Simulation summary

Within DFT-r2SCAN, SrB2C2 in P4/mbm, no. 127 is found to have a modulus of rigidity (G) of 95 GPa and a Young's modulus E of 231 GPa.
SrPb2Ir3O11 in Pn-3, no. 201 was studied in DFT-r2SCAN, where its heat of formation equals -1.23 eV per atom.
Within r2SCAN+rVV10, Be4PoSe3 in Pm, no. 6 is found to have a density of 5.30 g/cm³, a ΔE vs. competing phases of 52 meV atom⁻¹ and a cohesive energy of 3.95 eV per atom.
a (10-10)-oriented Li3La3Ni2Ge surface in P-62m, no. 189 (spin-unpolarized) was studied in DFT-r2SCAN, where its work function equals 2.40 eV.
Within r2SCAN+rVV10, CsLaY2F10 in I4/mmm is found to have a modulus of rigidity (G) of 43 GPa and a Young's modulus E of 111 GPa.
Y3InO5S in R3m, no. 160 was studied in DFT-HSE06, where its computed VBM–CBM gap equals 2.63 eV.
Within DFT-r2SCAN, NaHfPd6 in P4/mmm, no. 123 is found to have a B_0 of 133 GPa.
a (001)-oriented Ti2Bi surface in I4/mmm, no. 139 was studied in r2SCAN+rVV10, where its work function equals 3.81 eV.
Within DFT-r2SCAN, the (100) surface of Ba2CaMoO6 in Fm-3m is found to have a surface energy of 1.00 J/m².
Within G0W0 with spin-orbit coupling, Cs3NaSe in Pm-3m is found to have a computed VBM–CBM gap of 1.13 eV.
Sc2C in R-3m, no. 166 was studied in a learned potential, on slabs that it relaxed and DFT didn't, where its ⟨γ⟩_Wulff (MLIP-relaxed slabs, not DFT-relaxed) equals 1.41 J/m², its relative area of the predominant {hkl} family on the equilibrium crystal shape (ECS), from MLIP-optimized slabs without DFT reoptimization equals 76 %, its equilibrium crystal shape (ECS) flatness (slabs relaxed by ML potential, not DFT) equals 1.28, its Wulff shape elongation (MLIP-relaxed slabs, no DFT relaxation) equals 1 and its equilibrium morphology sphericity (slabs optimised by ML potential, not by DFT) equals 0.85.
Experimentally, SiO2 (P42/mnm) has an optical gap of 8.75 eV (single crystal, 290 K, optical absorption threshold). coesite (SiO2) was studied in DFT-HSE06, where its computed minimum direct band gap equals 7.91 eV.
Ta8Si3B12 in P-62m, no. 189 was studied in DFT-r2SCAN, where its heat of formation equals -0.59 eV per atom.
Sr3P2 in Ia-3, no. 206 was studied in DFT-r2SCAN, where its volume equals 36.1 A^3/atom.
Within r2SCAN+rVV10, InVTe2O8 in P21/c, no. 14 is found to have a net spin moment of 0.00 μB per atom.
When MgCd3 (P63/mmc) is measured, the formation enthalpy is -20.8 kJ/mol for MgCd3 (298 K). Within r2SCAN+rVV10, D019 Mg0.25Cd0.75 in P63/mmc, no. 194 is found to have a heat of formation of -0.06 eV per atom.
NdGaN2 in I-42d, no. 122 was studied in DFT-r2SCAN, where its B_0 equals 136 GPa.
Within r2SCAN+rVV10, Ag2GeS3 in Cc, no. 9 is found to have a B_0 of 43 GPa.
As measured, NiMnO3 (rhombohedral, R-3) has a band gap of 2.2 eV (nanostructure, UV-visible absorption). ilmenite-type NiMnO3 in R-3, no. 148 was studied in r2SCANh, where its computed VBM–CBM gap equals 2.97 eV.
Within DFT-r2SCAN, Sc2PtIn in Fm-3m, no. 225 is found to have a density of 8.38 g/cm³, a ΔE vs. competing phases of 124 meV atom⁻¹, a cohesive energy of 4.88 eV per atom and a DOS at the Fermi level of 0.56 per eV per atom.
LiHgBO3 in C2/c, no. 15 was studied in DFT-r2SCAN, where its density equals 6.32 g/cm³, its ΔE vs. competing phases equals 44 meV atom⁻¹ and its cohesive energy equals 4.59 eV per atom.
a (011)-oriented Ni3B surface in Pnma, no. 62 (spin-unpolarized) was studied in r2SCAN+rVV10, where its surface energy equals 2.84 J/m².
a (001)-oriented ordered Mg0.3Zn0.7F2 surface in P2/m, no. 10 was studied in DFT-r2SCAN, where its surface energy equals 0.65 J/m².
The (10-11) surface of FePt3Ga4 in R3 (slab: large) was studied in DFT-r2SCAN, where its hydrogen adsorption energy calculated with the r²SCAN functional equals -0.05 eV, its oxygen adsorption energy calculated with the r²SCAN functional equals -0.44 eV and its difference in adsorption energies (H minus O) at the r²SCAN level equals 0.38 eV.
Within DFT-r2SCAN, CaNdAlO4 in Pnma, no. 62 (remark: 4f moments left out) is found to have a net spin moment of 0.00 μB per atom.
Ba2SiS4 in P21/m was studied in r2SCAN+rVV10, where its modulus of rigidity (G) equals 20 GPa and its Young's modulus E equals 50 GPa.
Within DFT-r2SCAN, Li2ZnF4 in Fd-3m, no. 227 is found to have a modulus of rigidity (G) of 25 GPa and a Young's modulus E of 67 GPa.
V5O9 in C2/c, no. 15 was studied in DFT-r2SCAN, where its max. atomic moment equals 1.16 Bohr magnetons, its magnetization equals 0.54 T, its magnitude of the spin polarization at the Fermi level equals 100 % and its FM stabilisation energy against the most favourable competing order equals 20 meV per magnetic atom.
Experiment gives Cu3(AsO4)2 (P21/c) a formation enthalpy of -1522.6 kJ/mol (298 K). lammerite (Cu3(AsO4)2) in P21/c was studied in DFT-r2SCAN, where its heat of formation equals -1.08 eV per atom.
Within r2SCAN+rVV10, Ta3SbSe3 in P63/m, no. 176 is found to have a volume of 22.7 A^3/atom.
Within r2SCAN+rVV10, TlIn3Se4 in I422 is found to have a heat of formation of -0.61 eV per atom.
Within DFT-r2SCAN, Pr7CoNi28Ru6 in P-6, no. 174 is found to have a heat of formation of -0.15 eV per atom.